DFT results

r²SCAN gives Fe2BC [P-6m2] a theoretical energy gap of 0.0 eV. LDA gives W4Se5Te3 [P3m1] (biaxially strained by +2% in the (0001) plane) a theoretical energy gap of 0.0 eV. PBEsol gives MgZnO2 [R-3m] a theoretical energy gap of 2.5 eV. As measured, Mg0.5Zn0.5O (alloy) has a band gap of 4.5 eV (film, metastable solid solution). PBEsol+D3(BJ) predicts that SiS2 [P-3m1] (on the lattice of SiSe2) has a theoretical energy gap of 1.0 eV. HSE06 gives KNi2Se2 [I4/mmm] (on the lattice of KNi2S2) (remark: doubtful: it relaxed to a cell whose proportions differ from the given one's by over 8%) a theoretical energy gap of 0.0 eV. Measurements on unstrained KNi2Se2 (I4/mmm) find a band gap of 0 eV (a metal, no gap). GW (G₀W₀@HSE06) gives Cs2HgSe2 [C2/m] a theoretical energy gap of 3.5 eV. When Cs2HgSe2 (Pbam) is measured, the optical gap is 3.0 eV (at an unstated temperature, by diffuse reflectance, on a powder). r²SCAN gives Ba5B3O9F [Cm] a theoretical energy gap of 4.1 eV. As measured, Ba5B3O9F (orthorhombic, Sr5(BO3)3F type, Pnma) has an optical gap of 5.3 eV (single crystal, 300 K, optical absorption). HSE06 gives Zr2Si [I4/mcm] (+1.2% axial strain in the [110] direction) a theoretical energy gap of 0.0 eV. Experimentally, unstrained Zr2Si (tetragonal, I4/mcm) has a band gap of 0 eV (metallic, no gap). HSE06 predicts that Mg2Cd5STe6 [Cm] has a theoretical energy gap of 1.8 eV. HSE06+D3(BJ) predicts that HfZrVTe6 [Cm] (ferromagnetic (010) sheets with alternating magnetization) has a theoretical energy gap of 0.0 eV. HSE06 gives Li2RhGa [F-43m] (biaxially strained by +2.4% in the (001) plane) a theoretical energy gap of 0.0 eV. LDA (VWN) predicts that FeRhPd [P4/nmm] has a theoretical energy gap of 0.0 eV. HSE06 gives ReCo3 [P63/mmc] a theoretical energy gap of 0.0 eV. evGW0@r²SCAN predicts that BeZn5S4Te2 [R3] has a theoretical energy gap of 2.6 eV. HSE06 gives Zr2TiS6 [P-31m] (P-31m ordering, 67% unlike pairs) a theoretical energy gap of 1.3 eV. HSE06 predicts that HfPtSi [P-62m] (on the lattice of TiPtSi) has a theoretical energy gap of 0.0 eV.